Computed values

RPA@PBEsol gives MnCo₂Ni intermetallic [P4/mmm] (remark: doubtful: it includes the strain energy of another functional's geometry) an energy of formation of 0.10 eV/atom.
r²SCAN gives LiNaBi₂Ti₄O₁₂ [Amm2] a volume of 12.5 Å³/atom.
GFN1-xTB (tight binding) predicts that TaNb₁₁ intermetallic [Immm] (+1% biaxial strain in the (010) plane) has a volume of 19.0 Å³/atom.
SevenNet-0 (machine-learned potential) predicts that InMoW₂Se₃ (indium molybdenum tungsten selenide) [P2₁/m] has a shear modulus (Hill average) of 13.56 GPa, a Young's modulus (Hill average) of 35.05 GPa, a Poisson's ratio (Hill average) of 0.292, a longitudinal speed of sound in a polycrystal of 2.313 km/s, a transverse speed of sound in a polycrystal of 1.253 km/s and an elastic Debye temperature of 147.7 K.
GGA-PBEsol predicts that copper niobium selenide (Cu₃NbSe₄) [I-42m] has a bulk modulus of 76 GPa.
HSE06+D3(BJ) gives SbBN2 [P21/m] a calculated band gap of 0.00 eV.
MACE-MPA-0 (machine-learned potential) predicts that FePtF6 [P-31c] has an elastic constant C44 of 29.89 GPa, a Poisson's ratio (Hill average) of 0.321, a longitudinal speed of sound in a polycrystal of 3.560 km/s, a transverse speed of sound in a polycrystal of 1.828 km/s and an elastic Debye temperature of 257.4 K.
r²SCAN gives Ti₂NbWC₃ (titanium niobium tungsten carbide) [Cm] (+1.2% biaxial strain in the (001) plane) a lattice constant a of 10.24 Å, a lattice constant b of 3.123 Å, a lattice constant c of 5.285 Å, a density of 8.173 g/cm³, a mean distance to the nearest neighbour of 2.108 Å and a shortest distance from C to its first shell of neighbours of 2.088 Å.
LDA gives Fe2WCSn [P4/mmm] (+2% biaxial strain in the (001) plane) a calculated band gap of 0.00 eV.
GW (G₀W₀@PBE) gives LiInC (lithium indium carbide) [P6₃/mmc] a calculated band gap of 0.63 eV.
HSE gives Rh2Pd3Pt3 [C222] (remark: doubtful: it includes the strain energy of another functional's geometry) an energy of formation of 0.02 eV/atom.
r²SCAN gives Pt₂Ni₂GeSi [P4mm] a calculated band gap of 0.00 eV.
PET-MAD-S 1.6 (machine-learned potential) predicts that TaRh intermetallic [Pmma] has an energy of formation of -0.47 eV/atom.
GGA-PBEsol gives strontium oxide (SrO) [P6₃/mmc] a hole mass (harmonic mean over directions) of 0.754 m_e and a median energy of the optical transitions of 8.185 eV.
BEEF-vdW predicts that InB₄N₂As₃ [R3m] has an energy of formation of 0.20 eV/atom.
HSE predicts that Ag₆ZnGa intermetallic [P4/mmm] has a calculated band gap of 0.00 eV.
MACE-MPA-0 (machine-learned potential) predicts that Ru4Ni2Pd3 [Immm] has a shear modulus (Hill average) of 94.29 GPa, a Young's modulus (Hill average) of 245.1 GPa, a Poisson's ratio (Hill average) of 0.300, a longitudinal speed of sound in a polycrystal of 5.408 km/s, a transverse speed of sound in a polycrystal of 2.892 km/s and an elastic Debye temperature of 401.3 K.
HSE predicts that L12 Ni₃Fe [Pm-3m] has a density of states within about 0.2 eV of the Fermi level of 0.176 states/eV per atom, a spin polarisation near the Fermi level of 49.92 % and a largest spin moment on one atom of 3.561 μB. In experiments on Ni3Fe (Pm-3m), the ordered moment is 2.75 μB (for Fe, neutron diffraction).
PET-OMat-S (machine-learned potential) predicts that Mn₂CuAu₃ intermetallic [Cmmm] (remark: doubtful: it relaxed to a cell whose proportions differ from the given one's by over 8%) has an elastic Debye temperature of 206.0 K.
GGA-PBEsol predicts that Ti₂BiSb₃ (titanium bismuth antimonide) [Fmm2] has a density of states within about 0.2 eV of the Fermi level of 0.368 states/eV per atom.
r²SCAN gives Ru₂Co₃Si₁₀ (ruthenium cobalt silicide) [R-3m] (at 10 GPa) a change in volume of -4.550 %.
HSE12 predicts that SrGe2Te3 [P-3m1] has a lowest optical phonon at the zone centre (negative if imaginary) of -70.88 cm⁻¹.
TASK gives Cs₂Rb₂AgAuP₂ [C2] (+1.2% shear strain between [010] and [100]) a hole mass (harmonic mean over directions) of 1.844 m_e.
r²SCAN gives KYbBr₃ (potassium ytterbium bromide) [Pm-3m] (+1.5% biaxial strain in the (111) plane, other dimensions held) a mean electron mass of 0.38 m_e.